Calculations on CaSiTeO6 (space group P312) with DFT-HSE06 yield a position of the strongest Raman peak above 50 cm⁻¹ (HSE06) of 765 cm⁻¹, a HSE06 Raman efficiency of the most intense line above 50 cm⁻¹ of 236.9 10⁻⁹ per cm and steradian, a sum of HSE06 scattering efficiencies of all Raman peaks above 50 cm⁻¹ excluding longitudinal optical phonons of 312.3 10⁻⁹ per cm and steradian, a strongest-peak-to-total Raman area ratio A_peak/A_total (HSE06) of 76 % and a highest zone-centre vibrational wavenumber from HSE06, excluding the LO shift of 769 cm⁻¹. Experimentally, CuFeO2 (R-3m) has a highest zone-centre phonon of 692 cm⁻¹ (delafossite 3R rhombohedral, single crystal, 300 K, polarized micro-Raman). Calculations on delafossite CuFeO2 (space group R-3m) with DFT-HSE06 yield a position of the strongest Raman peak above 50 cm⁻¹ (HSE06) of 697 cm⁻¹, a HSE06 Raman efficiency of the most intense line above 50 cm⁻¹ of 984.4 10⁻⁹ per cm and steradian, a sum of HSE06 scattering efficiencies of all Raman peaks above 50 cm⁻¹ excluding longitudinal optical phonons of 1284.1 10⁻⁹ per cm and steradian, a strongest-peak-to-total Raman area ratio A_peak/A_total (HSE06) of 77 % and a highest zone-centre vibrational wavenumber from HSE06, excluding the LO shift of 697 cm⁻¹.